Calculated properties

In experiments on TaO2 (I41/a), the volume is 11.31 Å³/atom (diffraction).
Task: estimate the SCAN+rVV10 result for TaO2 in P-3m1.
Answer: volume 12.3 Å³/atom

Measurements on unstrained MoP (P-6m2) find a volume of 14.35 Å³/atom (diffraction).
Q: What does DFT-PBEsol give for MoP in P63/mmc (+1% biaxial strain in the (0001) plane)?
A: The volume is 14.3 Å³/atom.

Q: What does PET-OMAD-S (machine-learned potential) give for monoclinic hafnium scandium copper silicide HfScCu2Si2 in P2_1/m (-2.4% biaxial strain in the (100) plane)?
A: The volume is 14.6 Å³/atom.

When CdSe (P63mc) is measured, the volume is 28.05 Å³/atom (diffraction).
Task: estimate the HSE06+D3(BJ) result for CdSe in Fm-3m.
Answer: volume 21.9 Å³/atom

Q: What does MEAM (force field) give for orthorhombic intermetallic Mn2FeCo4Ni5 in Pmm2 (+3% biaxial strain in the (001) plane)?
A: The volume is 11.5 Å³/atom.

Q: What does hybrid DFT (HSE06) give for RuSn8 in P-62m?
A: The volume is 25.3 Å³/atom.

Task: estimate the DFT (r2SCAN) result for orthorhombic strontium copper oxide SrCu2O3 in Pmmn (at 20 GPa).
Answer: volume 11.3 Å³/atom

Experiment gives unstrained ZnTe (P63mc) a volume of 27.59 Å³/atom (diffraction).
Task: estimate the hybrid DFT (HSE06) result for hexagonal ZnTe in P6_3mc (-3% biaxial strain in the (11-20) plane).
Answer: volume 28.0 Å³/atom

Q: What does DFT-PBEsol give for rhombohedral Ag3NbSeTe3 in R3m?
A: The volume is 30.3 Å³/atom.

Task: estimate the DFT-PBEsol result for MgTl2HfTe4 in I-42m.
Answer: volume 31.6 Å³/atom

Q: What does PET-OMat-S (machine-learned potential) give for Sn2S2SeTe in P21/m (remark: doubtful: it relaxed to a cell whose proportions differ from the given one's by over 8%)?
A: The volume is 31.3 Å³/atom.

Q: What does DFT (r2SCAN) give for monoclinic Ag2SbGaSe4 in C2?
A: The volume is 27.9 Å³/atom.

Task: estimate the PET-OMat-S (machine-learned potential) result for tetragonal intermetallic Rh6CuNiAl4 in I4/mmm.
Answer: volume 13.3 Å³/atom

Task: estimate the rev-vdW-DF2 result for tetragonal GeSnO2Cl2 in P4mm.
Answer: volume 16.8 Å³/atom

Task: estimate the CHGNet 0.3.0 (machine-learned potential) result for tetragonal intermetallic CoPtNi3Al5 in I4mm (-1.5% biaxial strain in the (001) plane).
Answer: volume 12.4 Å³/atom

In experiments on ZnSiO3 (C2/c), the volume is 11.05 Å³/atom (diffraction).
Task: estimate the vdW-DF result for rhombohedral ZnSiO3 in R3c.
Answer: volume 8.9 Å³/atom